First-principles data

According to GGA-PBE, tetragonal RuFe<sub>2</sub>Ni in P4/mmm has a ΔH<sub>f</sub> of 0.14 eV/atom. According to optB88-vdW, monoclinic Re<sub>2</sub>WMoTe<sub>8</sub> in Pm has a mean atomic volume of 27.2 Å³/atom. According to GGA-PBE, tetragonal SrTiO3 in I4/mcm (-3% biaxial strain in the (001) plane, other dimensions held) (remark: without LO-TO splitting) has a highest-frequency Γ mode without LO–TO splitting of 855 cm-1. Experimentally, unstrained SrTiO3 (cubic perovskite, Pm-3m) has a highest zone-centre phonon of 546 cm⁻¹ (earlier experimental reports). At the WC level, rhombohedral In<sub>5</sub>BN<sub>6</sub> in R3 shows a calculated energy band gap of 0.20 eV. At the MACE-MPA-0 (machine-learned potential) level, orthorhombic ScHf<sub>2</sub>Nb in Pmm2 (biaxially strained by +0.75% in the (001) plane) shows a mean atomic volume of 21.5 Å³/atom. According to r2SCAN+rVV10, NaLi2Sc3N3Cl3 in Cm (+2.4% biaxial strain in the (010) plane, other dimensions held) has a strain energy of 8.070 meV/atom and a mean in-plane stress (negative in compression) of 3.442 GPa. At the GGA-PBEsol level, rhombohedral Pb<sub>5</sub>S<sub>2</sub>Se<sub>2</sub>Te in R-3m (remark: doubtful: the gap is so narrow that the bands may be inverted) shows a directionally averaged hole effective mass (harmonic mean) of 0.105 m0. At the r²SCAN level, tetragonal Ba<sub>2</sub>BiTaO<sub>6</sub> in P4/mmm shows a mean atomic volume of 15.8 Å³/atom. At the PBE+D3(BJ) level, rhombohedral AgGaSeTe in R3m shows an average DOS within approximately ±0.2 eV of the Fermi level of 0.682 states/eV per atom and a mean magnitude of the group velocity on the Fermi surface of 4.629 10⁵ m/s. According to PET-OMAD-S (machine-learned potential), orthorhombic SbNbS<sub>4</sub> in Cmmm (remark: without LO-TO splitting) has a highest-frequency Γ mode without LO–TO splitting of 359 cm-1. According to PBE+D3, trigonal MgZnPI in P3m1 (remark: doubtful) has a directionally averaged hole effective mass (harmonic mean) of 0.512 m0. At the PBE0 level, tetragonal Gd<sub>2</sub>O<sub>2</sub>Te in I4/mmm shows a calculated energy band gap of 2.44 eV.